Calculated properties

BiSbSe₃ [Immm, no. 71] by DFT (PBE) => lattice constant a 4.133 angstrom, lattice parameter b 6.027 angstrom, lattice parameter c 22.26 angstrom, density ρ 6.801 g cm⁻³, mean nearest-neighbour (NN) spacing 2.905 angstrom
Pd₂BC₂ [I4/mmm, no. 139] by SevenNet-l3i5 (machine-learned potential) => E_f 0.8 eV atom⁻¹
AlInGa₆N₈ [P4̄2m, no. 111], -0.5% (001) biaxial strain by DFT (PBEsol) => theoretical bandgap 1.5 eV
rhombohedral barium metatitanate, uniaxial strain ∥ [0001]: -1% by DFT (PBE) (remark: without LO-TO splitting) => highest Γ-point phonon frequency 528 cm⁻¹ [experiment: unstrained BaTiO3 (R3m): highest zone-centre phonon 522 cm⁻¹ (single crystal, Raman scattering)]